* hcp Ni in P63/mmc: PBEsol volume 10.4 Å³ per atom [experimental value: Ni (Fm-3m): volume 10.94 Å³/atom (diffraction)]
* CLaLuO in R3m, No. 160, +3% strain applied along the [0001] axis: SevenNet-0 (machine-learned potential) lowest optical phonon at the zone centre (negative if imaginary) 76.00 cm⁻¹
* Ge3IrLa in I4mm, No. 107, (001) plane strained biaxially by +2%, remaining dimensions unchanged: r²SCAN+rVV10 density of states within about 0.2 eV of the Fermi level 0.305 states/eV per atom
* FH3Na4 in Pm-3m, No. 221, -0.5% strain applied along the [110] axis: PBEsol density 1.776 g/cm³, mean distance to the nearest neighbour 2.368 Å, shortest distance from H to its first shell of neighbours 2.368 Å, longest distance from H to its first shell of neighbours 2.375 Å, mean transverse strain 0.098 %
* alpha-lithium iodate: PET-OMat-S+D3(BJ) (machine-learned potential) volume 12.9 Å³ per atom [experimental value: volume 13.44 Å³/atom (diffraction)]
* ordered AlTe0.25Se0.5S0.25, two-dimensional crystal: HSE06@PBE (remark: doubtful) ionization potential 5.88 eV
* Ga7AlN8 in Cm, -0.5% uniaxial strain along [010]: PBE lattice constant a 10.45 Å, lattice constant b 6.381 Å, lattice constant c 5.563 Å, density 5.616 g/cm³, mean distance to the nearest neighbour 1.944 Å, shortest distance from N to its first shell of neighbours 1.906 Å
* germanium monotelluride, two-dimensional crystal: HSE06@PBE theoretical smallest direct gap 1.024 eV